Task: estimate the r2SCANh result for LaNb₇O₁₉ (lanthanum niobium oxide) (P321).
Answer: calculated energy gap 3.44 eV

Task: estimate the HSE06 result for NaLiV₂Mo₂O₁₂ (P1).
Answer: calculated energy gap 3.44 eV

Task: estimate the DD-RSH-CAM with spin-orbit coupling result for BeAl₂GeN₄ (I4̄).
Answer: calculated energy gap 5.32 eV

Q: What does r2SCAN+U give for CuCoO₂ delafossite (nonmagnetic calculation)?
A: The calculated energy gap is 1.69 eV.

Q: What does HSE06 give for PbSnC₄N₂H₁₆I₄Br₂ (P1)?
A: The calculated energy gap is 2.15 eV.

Task: estimate the HSE06+D3 result for BHS (Pnnm).
Answer: calculated energy gap 4.73 eV

Task: estimate the HSE06 result for KScBr₄ (potassium scandium bromide) (P2/c).
Answer: calculated energy gap 4.47 eV

Q: What does HSE06 give for Mg₂SiO₄ (Fd3̄m)?
A: The calculated energy gap is 6.98 eV.
In experiments on Mg2SiO4 (Pnma), the optical gap is 8.4 eV (optical absorption and reflectivity).

Task: estimate the r2SCAN result for ScC (scandium carbide) (P6̄2m).
Answer: calculated energy gap 0.00 eV
In the lab, ScC (Fm-3m) shows a band gap of 0 eV (a metal, no gap).

Task: estimate the HSE06+D3 result for BiSbSe3 (Pnma).
Answer: calculated energy gap 1.18 eV

Q: What does HSE06 give for rock-salt PbSe?
A: The calculated energy gap is 0.79 eV.
As measured, PbSe (Fm-3m) has a band gap of 0.26 eV (rocksalt, direct).

Q: What does HSE06 give for orthorhombic perovskite NaSbO₃?
A: The calculated energy gap is 3.02 eV.
Experimentally, NaSbO3 (ilmenite, R-3) has a band gap of 3.6 eV.